- AlAsO4 (F-43m, No. 216): PET-OMat-S (machine-learned potential) bulk modulus B 105 GPa [experiment: AlAsO4 (trigonal, P3121): bulk modulus = 36 GPa]
- LiCa2NTe (P4/mmm): DFT-r2SCAN me* 0.32 mₑ
- LiNbTe2 (P63/mmc, No. 194): PET-OMat-S (machine-learned potential) lowest Γ-point phonon frequency excluding acoustic modes (imaginary reported as negative) 33.73 cm-1
- AuPS2 (Pm, No. 6), +1% biaxial strain in the (100) plane: PET-MAD-S 1.6+D3(BJ) (machine-learned potential) average volume per atom 22.3 Å³ per atom
- CdInAsS (R3m, No. 160): DFT-HSE06 average volume per atom 27.1 Å³ per atom
- W3S8O (Cmmm): DFT-r2SCAN calculated energy gap 0.00 eV
- LiTaOsSi (F-43m): DFT-r2SCAN a-axis length 6.045 angstrom, mass per unit volume 12.21 g/cm^3, average nearest-neighbor distance 2.618 angstrom
- Sn3Si5 (Cm, No. 8): DFT-PBEsol formation energy from the elements 0.12 eV/atom
- AuPd2 (Immm, No. 71): TM calculated energy gap 0.00 eV
- Cs2RbKS2 (P-4m2): SCAN+rVV10 formation energy from the elements -1.24 eV/atom
- SrCaCl4 (Cmmm): DFT-r2SCAN (remark: without LO-TO splitting) ω_max(Γ) 244 cm-1
- MgHgZn2Se4 (R3m, No. 160): DFT-PBEsol average volume per atom 24.8 Å³ per atom
- Ni6Zn2C (Fm-3m, No. 225): DFT (LDA) formation energy from the elements -0.24 eV/atom
- YZn3Sb3 (P63/mmc, No. 194): MN12-SX calculated energy gap 0.52 eV
- MgZnSi2Sb3P (P1, No. 1), +1.6% uniaxial strain along [001]: PET-MAD-S 1.6+D3(BJ) (machine-learned potential) lowest Γ-point phonon frequency excluding acoustic modes (imaginary reported as negative) 60.93 cm-1
- MgHg2S3 (Cmc21): DFT-HSE06 me* 0.17 mₑ
- K2LiGaF6 (Fm-3m, No. 225): MS2 (remark: doubtful: it includes the strain energy of another functional's geometry) formation energy from the elements -2.78 eV/atom
- Ca2AuSb (Fm-3m, No. 225): PET-MAD-S 1.6 (machine-learned potential) average volume per atom 26.2 Å³ per atom
- IrPt4 (I4/m, No. 87): HSEsol calculated energy gap 0.00 eV
- BeCd3S4 (P-43m, No. 215), on the lattice of BeZn3S4: HISS calculated minimum vertical band gap 3.925 eV
- NaBO2 (Cmc21, No. 36), -1.5% uniaxial strain along [010]: vdW-DF3-opt2 average volume per atom 13.0 Å³ per atom [experiment: unstrained NaBO2 (R-3c): volume = 11.08 Å³/atom (diffraction)]
- V3Zn6Al2Ga (C2/m, No. 12), -2.25% biaxial strain in the (001) plane: DFT-PBEsol average volume per atom 13.1 Å³ per atom
- Hf3S2Se3Te (P3m1, No. 156), -1.6% biaxial strain in the (0001) plane: r²SCAN+D3(BJ) lowest Γ-point phonon frequency excluding acoustic modes (imaginary reported as negative) 17.61 cm-1
- Ta2TiSi3C6 (P3m1, No. 156): DFT-HSE06 average volume per atom 12.0 Å³ per atom
- AgLiCdO2 (C2/m): MGGAC me* 0.20 mₑ
- Cu2SbTe (P-6m2, No. 187): DFT-HSE06 (remark: doubtful) average band velocity magnitude at EF 8.985 10⁵ m/s
- AuCuF6 (R-3), +1.5% shear strain between [0001] and [11-20]: PET-MAD-S 1.6 (machine-learned potential) (remark: without LO-TO splitting) ω_max(Γ) 548 cm-1
- MgZn2CdTeSSe2 (Pm): PBEsol+D3(BJ) average volume per atom 24.4 Å³ per atom
- beta-GaSe, +1.5% uniaxial strain along [1-100], other dimensions held: rVV10 total energy per atom referenced to zero strain 1.514 meV/atom, uniaxial stress σ (positive in tension) 1.240 GPa
- I3F (Cmc21): SCAN+rVV10 directionally averaged hole effective mass (harmonic mean) 1.620 mₑ
- CdTl2Cl2 (I4/mmm, No. 139): DFT-PBEsol formation energy from the elements -0.54 eV/atom
- HfSb2 (I4/mcm, No. 140): HSEsol N(E) within ~0.2 eV of EF 0.144 states/eV per atom